1. SrCdZnAs2 (space group P3m1), ε_biax = +3% in the (0001) plane: PBEsol strain energy per atom 13.72 meV atom⁻¹, mean biaxial stress (tension positive) 2.932 GPa
2. Mo3SSe5, nanosheet: HSE06@PBE (remark: doubtful) ionization energy 5.42 eV
3. FeMnPdNi (space group Pmmm), +1% [010] uniaxial strain: PBE volume 13.2 Å3/atom
4. Si8C7Ge (space group Pm), -1.2% uniaxial strain along [001]: PBE density of states N(E) averaged over approximately E_F ± 0.4 eV 0.075 states/eV per atom, strain energy per atom 2.227 meV atom⁻¹, uniaxial normal stress (compression negative) -4.634 GPa
5. LiAlPI (space group P63mc), ε_biax = -1% in the (0001) plane: PBEsol perpendicular strain ε_⊥ along the (0001) normal 0.364 %
6. SnSeTe, sheet, +2.4% biaxial strain in its plane: PW91 (remark: doubtful) work function Φ 5.32 eV
7. Ga2Al2N3As (space group Cm), uniaxial [001] strain of +1.5%, laterally clamped: PBE mean NN distance 2.019 Å, shortest As–X distance (X in the first shell) 2.307 Å, longest As–neighbour distance in the first coordination sphere 2.313 Å
8. Mn3Fe3Ge2 (space group P-6m2), -3% [0001] uniaxial strain: PBEsol density of states N(E) averaged over approximately E_F ± 0.2 eV 0.821 states/eV per atom, spin polarization near E_F 12.95 %, maximum local spin moment 1.705 μ_B, strain energy per atom 11.36 meV atom⁻¹, uniaxial normal stress (compression negative) -10.70 GPa
9. Ti4C3N (space group Pm-3m): PBEsol (remark: without LO-TO splitting) highest-frequency Γ mode without LO–TO splitting 604 cm-1
10. ZnSiN2 (space group R3m), pressurized to 9 GPa: PBE+D3 calculated E_g (direct) 0.950 eV
11. PdTi austenite: EAM (force field) volume 16.8 Å3/atom; vs experiment: volume 16.08 Å³/atom (diffraction)
12. MgZnO2 (space group Pmmn), +3.6% [001] uniaxial strain: PBE harmonic average of the effective mass of holes over crystal directions 1.354 mₑ, strain energy per atom 8.202 meV atom⁻¹, uniaxial normal stress (compression negative) 7.319 GPa
13. Pb3HfZr2Se9 (space group P3m1): PBEsol volume 29.0 Å3/atom
14. AlN (space group F-43m), -0.8% biaxial strain in the (110) plane: PBE+D3 volume 10.3 Å3/atom; vs experiment: unstrained AlN (P63mc): volume 10.43 Å³/atom (diffraction)
15. Hf2TiSe3Te3, nanosheet: r²SCAN work function Φ 5.01 eV
16. TiWO5 (space group C2): PET-OMat-S+D3(BJ) (machine-learned potential) minimum optical phonon frequency ω_min at the Γ point (imaginary modes negative) 99.92 cm-1
17. Ge5Si3 (space group P3m1), -1.6% uniaxial strain along [11-20]: CHGNet 0.3.0 (machine-learned potential) volume 22.4 Å3/atom
18. NaKCl2 (space group R-3m): PBE volume 27.5 Å3/atom
19. Si2CGe (space group Cm), ε_biax = +2.4% in the (010) plane: PBEsol (remark: doubtful) strain energy per atom 8.763 meV atom⁻¹, mean biaxial stress (tension positive) 4.418 GPa
20. Y2Pd2Pb (space group P4/mbm), +0.5% [001] uniaxial strain: r²SCAN (remark: doubtful) density of states N(E) averaged over approximately E_F ± 0.2 eV 0.497 states/eV per atom
21. BeMnN2 (space group P63/mmc): PBEsol volume 7.0 Å3/atom
22. Ca5Ga2As6 (space group Pbam), at 2 GPa: HSE06@PBE calculated band gap E_g 0.75 eV
23. Hf3Nb3C5 (space group Cm): MACE-MPA-0 (machine-learned potential) minimum optical phonon frequency ω_min at the Γ point (imaginary modes negative) 124.4 cm-1
24. PrFeS3 (space group Pm-3m): PET-OMat-S (machine-learned potential) (remark: without LO-TO splitting) highest-frequency Γ mode without LO–TO splitting 344 cm-1